Calculated properties

Pt₂MoNb (Pm, no. 6) | MACE-MPA-0 (machine-learned potential) | mean atomic volume: 15.9 Å³ per atom
ordered W₀.₅Mo₀.₅N (P3m1, no. 156), P3m1-ordered, unlike-pair fraction 12% | PBEsol | lattice constant a: 2.833 Å | cell parameter along the c axis: 11.39 Å | calculated density: 12.91 g cm⁻³ | avg. NN distance rNN: 2.145 Å
anatase TiO2 (I41/amd), -1.2% uniaxial strain along [001] | PET-MAD-S 1.6 (machine-learned potential) | softest optical mode frequency at q = 0 (negative if unstable): 116.4 cm⁻¹
ordered PtGe₀.₂₅Si₀.₇₅ (Pm, no. 6), +1.6% uniaxial deformation along [010], cell otherwise fixed | WC | electronic DOS in a window of about ±0.2 eV centered on the Fermi energy: 0.250 states/eV per atom
Zr2MoWSi8 (C222) | MACE-MPA-0 (machine-learned potential) | mean atomic volume: 15.0 Å³ per atom
Ni₃Fe₂LiO₈ (R3m, no. 160) | PBE+U | mean atomic volume: 10.3 Å³ per atom
Ga₂Ni₉Mn (P4/mmm, no. 123) | PBE | formation energy per atom: -0.23 eV/atom
WMoSe3Te (P3m1), -3.6% biaxial strain in the (0001) plane | PET-OMAD-S+D3(BJ) (machine-learned potential) | strain energy per atom: 37.87 meV per atom | ⟨σ∥⟩ (tension positive): -8.877 GPa
Y4HfZrO10 (Amm2) | SevenNet-0 (machine-learned potential) | Voigt–Reuss–Hill shear modulus: 47.06 GPa | Young's modulus (Voigt–Reuss–Hill average): 127.0 GPa | Poisson's ratio (Voigt–Reuss–Hill average): 0.349 | vL (polycrystal): 6.311 km/s | polycrystalline shear wave velocity: 3.036 km/s | Debye characteristic temperature from elastic data: 403.6 K
Pb₆Ge₅Sn (P3m1, no. 156) | LDA (remark: doubtful: it includes the strain energy of another functional's geometry) | formation energy per atom: 0.21 eV/atom
Ba₃P (P6₃/mcm, no. 193), at 6 gigapascals | PBEsol (remark: without LO-TO splitting) | maximum zone-center phonon frequency (no LO-TO splitting): 279 cm⁻¹
Sn₂CuCoHf₂ (P3m1, no. 156) | PBEsol | formation energy per atom: -0.45 eV/atom
Pb3ZrTi2O9 (Pm), +1.6% biaxial strain in the (010) plane | PBE | longest center-to-vertex distance in the O coordination polyhedron: 2.150 Å | lattice strain perpendicular to the (010) planes: -1.174 %
GeSe, sheet, -3% biaxial strain in its plane | PBE | strain energy per atom: 15.89 meV per atom | mean normal membrane stress (tension positive): -2.043 N/m
Bi₃Ga₂In (P3m1, no. 156), biaxial ε∥ = +1.6%, (0001) plane | PBE | electronic DOS in a window of about ±0.2 eV centered on the Fermi energy: 0.135 states/eV per atom | strain energy per atom: 3.564 meV per atom | ⟨σ∥⟩ (tension positive): 1.038 GPa
ordered GaTe₀.₂₅Se₀.₇₅ (P3m1, no. 156), [11-20] axis strained uniaxially by +2.25% | rVV10 | average Poisson strain: -0.562 %
Nb₂MgPb₃O₉ (P-3m1, no. 164) | BLYP (remark: without LO-TO splitting) | maximum zone-center phonon frequency (no LO-TO splitting): 770 cm⁻¹
ThCr2Si2-type Pd₂BaAs₂, biaxial ε∥ = +3.6%, (001) plane | SCAN | computed band gap: 0.00 eV [experimental value: unstrained Pd2BaAs2 (I4/mmm): band gap 0 eV (a metal, no gap)]
TiSnPb₂O₆ (Amm2, no. 38), biaxial ε∥ = -1%, (001) plane | WC | mean atomic volume: 13.3 Å³ per atom
AlInO₃ (R32, no. 155) | MACE-MPA-0 (machine-learned potential) | mean atomic volume: 10.8 Å³ per atom
Cu₄LaCe (F-43m, no. 216) | PET-OMat-S (machine-learned potential) (remark: without LO-TO splitting) | maximum zone-center phonon frequency (no LO-TO splitting): 176 cm⁻¹
AlBaBO₃F₂ (P-62c, no. 190) | SevenNet-0 (machine-learned potential) | mean atomic volume: 12.7 Å³ per atom [experimental value: AlBaBO3F2 (P63/m): volume 12.12 Å³/atom (diffraction)]
Bi₃Tl₂LiSe₆ (C2/m, no. 12), biaxial ε∥ = +1.5%, (010) plane | PBE | mean atomic volume: 29.5 Å³ per atom
ordered Al₀.₅Ga₁.₅O₃ (R3, no. 146), +2% equibiaxial strain in (0001), other strain components zero | PBE | hole effective mass (harmonic mean over directions): 1.683 m0 | ⟨σ∥⟩ (tension positive): 9.730 GPa